Simulation summary

Within GGA-PBEsol, SnSr₂Te₃ (P3̄m1) is found to have a volume per atom of 34.7 Å3/atom. RhBaO₆Br (P312) (using the BaRhO₆I cell parameters) was studied in GGA-PBEsol, where its compression modulus equals 70 GPa. Ag6Sn (R-3m) was studied in r²SCAN, where its density of states within about 0.2 eV of the Fermi energy equals 0.257 states/eV per atom. SrPd2O6 (P-31m) was studied in HSE06, where its calculated energy band gap equals 0.00 eV. Within PBEsol+DMFT, Co₂ZrEr (Fm3̄m) (-1.5% biaxial strain parallel to (110)) is found to have a max. long-lived d moment (PM state) of 0.361 μB, a maximum equal-time d-shell moment of 1.461 μB and a mass enhancement factor of 1.604. Within GGA-PBEsol, Li₂GeTe₃ (P1) is found to have a calculated energy band gap of 0.47 eV. Within PBEsol+U, ScI₃ (P6₃/m) is found to have a calculated energy band gap of 1.50 eV. Ga₆AsSb₅ (C222) was studied in PET-MAD-S 1.6 (machine-learned potential), where its lowest zone-center optical phonon frequency (negative if imaginary) equals 60.41 1/cm. Within r²SCAN, Ag₂SiSe₃ (Cmc2₁) is found to have a formation energy per atom of -0.32 eV atom⁻¹. CrPt6Sn (P4/mmm) (on the lattice of CrRh6Sn) was studied in GGA-PBEsol, where its magnetic moment equals 0.35 Bohr magnetons per atom. Tl₂LaAcTe₃Se (C2/m) (ordered Cm structure with 42% unlike-atom pairs) was studied in GGA-PBEsol, where its total energy with respect to the Pm-ordered phase equals -0.678 meV/atom. defect chalcopyrite Ga₂MnSe₄ was studied in WC, where its calculated energy band gap equals 1.00 eV. Experimentally, it has an optical gap of 2.5 eV (at 298 K, from a Tauc plot of absorption, on a single crystal).